First-principles data

formula, space group, system, functional, result, experimental value
ordered ScIn0.5Ga0.5O3, "Cm, #8", -, GGA-PBEsol, cell parameter a 11.38 Å; lattice constant b 3.151 Å; c lattice constant 6.834 Å; density ρ 5.203 g/cm^3; mean nearest-neighbour (NN) spacing 1.997 Å; angle between the a and c axes of the conventional cell 105.3 degrees, -
Au4InBi, "R3, #146", -4.5% biaxial strain in the (0001) plane, GGA-PBEsol, cell parameter a 5.311 Å; c lattice constant 14.43 Å; density ρ 15.71 g/cm^3; mean nearest-neighbour (NN) spacing 2.821 Å; strain along the (0001) plane normal 5.593 %, -
PtSnS, "P2_13, #198", -, GGA-PBEsol, cell parameter a 6.111 Å; density ρ 10.07 g/cm^3; mean nearest-neighbour (NN) spacing 2.494 Å; shortest bond length from S to its first coordination sphere 2.469 Å; first-shell S bond distance (max.) 2.544 Å, PtSnS (orthorhombic): density = 10.06 g/cm³ (X-ray density)
LaAl2Ge2, "P-3m1, #164", -1.5% biaxial strain in the (0001) plane, GGA-PBEsol, cell parameter a 4.210 Å; c lattice constant 7.044 Å; density ρ 5.194 g/cm^3; mean nearest-neighbour (NN) spacing 2.635 Å; shortest bond length from Al to its first coordination sphere 2.523 Å; first-shell Al bond distance (max.) 2.578 Å, "unstrained LaAl2Ge2 (P-3m1): a = 4.297, c = 7.013 Å (diffraction)"
Au2SrSnO4, P-3m1, -, LDA, cell parameter a 3.535 Å; c lattice constant 12.19 Å; density ρ 8.364 g/cm^3; mean nearest-neighbour (NN) spacing 2.039 Å; shortest bond length from Sr to its first coordination sphere 2.403 Å; first-shell Sr bond distance (max.) 2.403 Å, -
half-Heusler NiMnSb, "F-43m, #216", -, GGA-PBEsol, cell parameter a 5.819 Å; density ρ 7.933 g/cm^3; mean nearest-neighbour (NN) spacing 2.520 Å; shortest bond length from Mn to its first coordination sphere 2.520 Å; first-shell Mn bond distance (max.) 2.520 Å, "a = 5.903 Å (C1b half-Heusler), density = 7530 kg/m³ (C1_b half-Heusler)"
ordered ZrBr1.5Cl2.5, "P1, #1", -, PBE+D3(BJ), cell parameter a 6.310 Å; lattice constant b 6.493 Å; c lattice constant 7.618 Å; density ρ 3.364 g/cm^3; mean nearest-neighbour (NN) spacing 2.443 Å; shortest bond length from Zr to its first coordination sphere 2.328 Å, -
CrMoN2, "P-3m1, #164", +2% biaxial strain in the (0001) plane, GGA-PBEsol, cell parameter a 2.821 Å; c lattice constant 5.297 Å; density ρ 8.003 g/cm^3; mean nearest-neighbour (NN) spacing 2.070 Å; shortest bond length from Mo to its first coordination sphere 2.161 Å; first-shell Mo bond distance (max.) 2.161 Å, -